Simulation summary

1. Zr4CoPt(101) [P4/mcc, no. 124], t_film = 8.3 Å: HSE03 theoretical band gap 0.00 eV
2. TlKCl2 [R3m], substitutional Rb impurity at the K site, 1-in-7 replacement: PET-OMat-S (machine-learned potential) substitution energy 0.06 eV
3. C-type Lu2Si2O7, Be_Si defect, 1 of 6 replaced: HSE06 hybrid DFT lattice constant a 6.760 Å, lattice constant b 8.794 Å, lattice constant c 4.763 Å, mean distance from the doped site to its 4 nearest neighbours 1.605 Å, change in volume per atom -0.263 %
4. YSc4In3N8 [Pm], neutral Y-on-In antisite (site 2 of 3), 32-atom cell, from the pure elements: HSE06 hybrid DFT (remark: doubtful: it includes the strain energy of another functional's geometry) formation energy -4.23 eV
5. LiNb3O8 [P1, no. 1], neutral V_Nb defect (site 3 of 3), relative to the pure elements, supercell of 36 atoms: DFT (PBEsol) formation energy 12.99 eV
6. Sn2Pt2S7Te [Cm, no. 8], neutral Te_Sn defect (next to 5 S and 1 Te), simulation box of 24 atoms: GW (G₀W₀@r2SCAN) (remark: doubtful) theoretical widest gap near the Fermi level 0.836 eV, theoretical gap between filled and empty levels 0.836 eV
7. CaCuSn [P31m], neutral Ca interstitial, 27-atom cell: rVV10 density of states within about 0.4 eV of the Fermi level 0.463 states/eV per atom
8. NbVNi12In2 [I4/mmm, no. 139]: MACE-MPA-0 (machine-learned potential) shear modulus (Hill average) 85.65 GPa, Young's modulus (Hill average) 220.9 GPa, highest zone-centre vibration of the computed cell 261.1 cm⁻¹, energy of mixing from VNi6In and NbNi6In in the P4/mmm structure 6.739 meV/atom, Poisson's ratio (Hill average) 0.289, longitudinal speed of sound in a polycrystal 5.664 km/s
9. VCo2NiSi5 [P3m1], In substituting for Si (site 1 of 5), 1 in 20: DFT (PBEsol) density of states within about 0.4 eV of the Fermi level 0.342 states/eV per atom
10. MnFeAl2 [Fm-3m]: MACE-MPA-0 (machine-learned potential) volume 12.3 Å³/atom
11. FeAl [Imma, no. 74]: r2SCAN+rVV10 volume 12.6 Å³/atom [experiment: FeAl (Pm-3m): volume = 12.32 Å³/atom (diffraction)]
12. MnFe14Co [Cmmm], neutral Fe vacancy (site 3 of 6), 32-atom cell, from the pure elements: N12 (remark: doubtful: it includes the strain energy of another functional's geometry) formation energy 2.33 eV
13. Ta3CuAu2Zn6 [Cmmm]: HSE06 hybrid DFT volume 15.5 Å³/atom
14. ScInAl, (11-20)-oriented film, thickness ~14 Å, Mg replacing the outermost Al atoms: HISS theoretical band gap 0.00 eV
15. delafossite ScCuO2 [R-3m], Te substituting for Sc, 1 in 7: DFT (PBEsol) (remark: doubtful) theoretical widest gap near the Fermi level 1.110 eV [experiment: undoped ScCuO2 (3-layer polytype, R-3m): optical gap = 3.88 eV (powder, UV-vis absorption spectra)]
16. Ni4AlGe [Pmc21, no. 26], Tl_Al defect, 1 of 4 replaced: r2SCAN+SOC (remark: doubtful: it includes the strain energy of another functional's geometry) substitution energy 2.82 eV